1. trigonal BaGaSnH (P3m1, #156): DFT-PBEsol V/N 23 Å3/atom
2. hexagonal Ti2AlO (P63/mmc, #194): DFT-PBEsol V/N 13 Å3/atom
3. hexagonal TiAu2 (P6/mmm, #191): PET-OMat-S (machine-learned potential) V/N 17 Å3/atom [experimental value: TiAu2 (I4/mmm): volume = 16.74 Å³/atom (diffraction)]
4. trigonal SnPbTe2 (P-3m1, #164), superlattice, 1/1 stacking: DFT (r2SCAN) computed energy gap 0.0 eV
5. tetragonal CsSrSb (P4/nmm, #129): DFT (r2SCAN) average electron effective mass 0.25 m_0
6. Ti6TlInN2 (P4/mmm), 1 + 1 superlattice: r2SCAN-L electronic density of states near the Fermi level (within about 0.4 eV) 1.072 states/eV per atom
7. alpha-cristobalite GeO2 (P41212): hybrid DFT (HSE06) V/N 16 Å3/atom [experimental value: GeO2 (P42/mnm): volume = 9.23 Å³/atom (diffraction)]
8. monoclinic BaMgO4 (C2, #5): hybrid DFT (HSE06) average distance from Ba to its 8 nearest neighbors 2.664 Å
9. Lu4Sb2BiAs (R-3m), 1 + 1 superlattice: AM05 electronic density of states near the Fermi level (within about 0.4 eV) 0.180 states/eV per atom
10. Sb2S2Te, 2D form, two monolayers in the same orientation, sulfur above antimony: r2SCAN+rVV10 electron affinity (EA) 4.9 eV
11. monoclinic BaSrAg4Al2 (C2/m, #12), superlattice, 2/2 stacking: mBEEF electronic density of states near the Fermi level (within about 0.4 eV) 0.532 states/eV per atom
12. rhombohedral PdAu (R-3m, #166), superlattice, 4/4 stacking: r2SCAN-L V/N 17 Å3/atom
13. orthorhombic SiS2: QSGW computed energy gap 5.6 eV
14. rhombohedral BaSrGaNbO6 (R-3m, #166), superlattice, 2/2 stacking: hybrid DFT (HSE06) computed energy gap 4.9 eV
15. chalcopyrite ZnGeAs2 (I-42d, #122): PBEsol+D3(BJ) (remark: doubtful: it includes the strain energy of another functional's geometry) formation enthalpy -0.1 eV atom⁻¹ [experimental value: formation enthalpy = -73.2 kJ/mol, or -0.19 eV/atom]
16. orthorhombic Pt2Pd2Ni2AlGa (Pmmm, #47), superlattice, 2/2 stacking: DFT (r2SCAN) computed energy gap 0.0 eV